First-principles data

## CdBAsO5 in P3121
MACE-MPA-0 (machine-learned potential) results
formation energy: -1.7 eV per atom

## 2H-CuAlO$_{2}$, (10$\bar{1}$0) plane strained biaxially by +1%
HSE06 results
V/N: 10 A^3/atom
experimental value: unstrained CuAlO2 (P63/mmc): volume 9.99 Å³/atom (diffraction)

## C6H12AgN2O8 in P-1, #2, (001) plane strained biaxially by -2.4%
r2SCAN+D3(BJ) results
average DOS within approximately ±0.4 eV of the Fermi level: 0.097 states/eV per atom
E$_{strain}$: 1.002 meV per atom
avg. in-plane stress (+ = tension): -0.753 GPa

## triclinic AsSeI in P$\bar{1}$, triclinic, at the lattice parameters of AsSI
rVV10 results
harmonic mean of the directional hole effective masses: 0.578 m_e

## hexagonal V$_{4}$Ni$_{3}$ in P6/mmm, hexagonal
MACE-MPA-0 (machine-learned potential) results
bulk modulus: 171 GPa

## rhombohedral Na$_{5}$H$_{4}$F in R$\bar{3}$m, rhombohedral, (0001) plane strained biaxially by +0.5%
r²SCAN results
V/N: 13 A^3/atom

## monoclinic LaYAg$_{3}$Zn in Cm, monoclinic, (100) plane strained biaxially by -1%
PBEsol results
calculated energy gap: 0.0 eV

## orthorhombic Ti$_{4}$GeN$_{2}$ in Cmcm, orthorhombic
PBEsol results
V/N: 12 A^3/atom

## orthorhombic PtCo$_{4}$Ni$_{3}$ in Pmm2, orthorhombic, (010) plane strained biaxially by +2%
HSE06 results
remark: doubtful: the cells may be in different spin or electronic states, so their differences needn't come from the stated change
magnetic moment per atom: 1.3 Bohr magnetons per atom

## thortveitite-type In$_{2}$Si$_{2}$O$_{7}$
HSE06 results
calculated energy gap: 4.7 eV

## orthorhombic ordered Hf$_{0.5}$Ti$_{1.5}$CN in Pmmm, orthorhombic, (001) plane strained biaxially by -0.5%
PBEsol results
V/N: 10 A^3/atom

## monoclinic Zr$_{2}$Ti$_{3}$Ge$_{4}$ in P2$_{1}$/c, monoclinic
OFR2 results
average DOS within approximately ±0.4 eV of the Fermi level: 0.619 states/eV per atom

## orthorhombic Pt$_{2}$B in Pnnm, orthorhombic, pressurized to 4 GPa
optPBE-vdW results
V/N: 13 A^3/atom

## CsScMnI6 in P312, +3% biaxial strain in the (0001) plane, other dimensions held
PBEsol results
magnetic moment per atom: 0.6 Bohr magnetons per atom

## cubic RbKZnSe in F$\bar{4}$3m, cubic, at the lattice parameters of RbKZnTe
r²SCAN results
calculated min. direct gap: 1.968 eV

## tetragonal HfTiCoIn in P4mm, tetragonal, uniaxially strained by -1% along [110]
SOGGA results
magnetic moment per atom: 0.2 Bohr magnetons per atom

## 2H delafossite AgAlO$_{2}$, [0001]–[11$\bar{2}$0] shear strain: +2.25%
PBEsol results
E$_{strain}$: 0.330 meV per atom
shear component of the stress tensor: 0.455 GPa

## cubic PdSe$_{2}$ in Pa$\bar{3}$, cubic, pressurized to 4 GPa
SCAN results
average DOS within approximately ±0.4 eV of the Fermi level: 0.526 states/eV per atom

## Ag2ZnSnS2Te2 in Ama2
MACE-MPA-0 (machine-learned potential) results
V/N: 28 A^3/atom

## tetragonal CuMoFe$_{2}$Pt$_{4}$ in P4/mmm, tetragonal, (001) plane strained biaxially by +1.5%
HSE06 results
average DOS within approximately ±0.2 eV of the Fermi level: 0.407 states/eV per atom
spin polarization near the Fermi level: -21.07 %
largest on-site spin moment: 3.555 μ_B
E$_{strain}$: 7.277 meV per atom
avg. in-plane stress (+ = tension): 4.903 GPa

## hexagonal ordered Hf$_{0.5}$Zr$_{0.5}$C in P6$_{3}$/mmc, hexagonal
SOGGA results
average DOS within approximately ±0.4 eV of the Fermi level: 0.178 states/eV per atom

## TlInF6 in R-3, on the lattice of BiInF6
r²SCAN results
remark: doubtful: two programs disagree under PBEsol
polycrystalline Poisson's ratio ν (Hill average): -0.012
polycrystalline longitudinal sound velocity: 2.436 km s⁻¹

## monoclinic Pd$_{2}$Cu$_{3}$In$_{2}$ in C2/m, monoclinic
MACE-MPA-0 (machine-learned potential) results
V/N: 16 A^3/atom

## triclinic C$_{20}$H$_{28}$S$_{4}$ in P$\bar{1}$, triclinic
r2SCAN+D3(BJ) results
remark: doubtful: the cell isn't fully relaxed
formation energy: -0.1 eV per atom

## monoclinic Ru$_{5}$NiSi$_{6}$ in C2/m, monoclinic, under uniaxial strain of +2% in the [010] direction, other dimensions fixed
PBEsol results
average DOS within approximately ±0.4 eV of the Fermi level: 0.438 states/eV per atom
E$_{strain}$: 5.078 meV per atom
uniaxial stress (tension positive): 6.799 GPa

## WMoPd4 in P4/mmm
SG4 results
average DOS within approximately ±0.2 eV of the Fermi level: 0.749 states/eV per atom

## triclinic C$_{10}$H$_{4}$Cl$_{2}$N$_{2}$S in P$\bar{1}$, triclinic, pressurized to 1.5 GPa
HSE06+D3 results
lattice parameter a: 6.610 Å
b-axis lattice constant: 8.443 Å
unit cell dimension c: 9.210 Å
crystal density: 1.891 g/cm³
average nearest-neighbor distance ⟨d$_{NN}$⟩: 1.280 Å
shortest bond length from H to its first coordination sphere: 1.081 Å
experimental value: C10H4Cl2N2S (P-1): a = 6.888, b = 8.696, c = 9.612 Å (single crystal, 299 K, single-crystal diffraction, on the paper's own axes)

## orthorhombic GdOF in Cmme, orthorhombic
PBEsol+SOC results
largest on-site spin moment: 6.741 μ_B
largest orbital moment magnitude on any atom: 0.014 μ_B

## tetragonal NS$_{2}$ in P4$_{2}$nm, tetragonal
HSE06+D3(BJ) results
calculated energy gap: 2.1 eV

## monoclinic Sn$_{2}$Si$_{4}$GeC in Pm, monoclinic, pressurized to 4.5 GPa
AM05 results
average DOS within approximately ±0.2 eV of the Fermi level: 0.119 states/eV per atom

## rhombohedral ordered In$_{0.375}$Al$_{0.625}$Sb$_{0.875}$As$_{0.125}$ in R3m, rhombohedral
HSE06 results
calculated energy gap: 0.4 eV

## hexagonal N in P6$_{3}$/mmc, hexagonal, (0001) plane strained biaxially by +2%
rev-vdW-DF2 results
remark: doubtful: two programs disagree under rev-vdW-DF2
harmonic mean of the directional hole effective masses: 3.316 m_e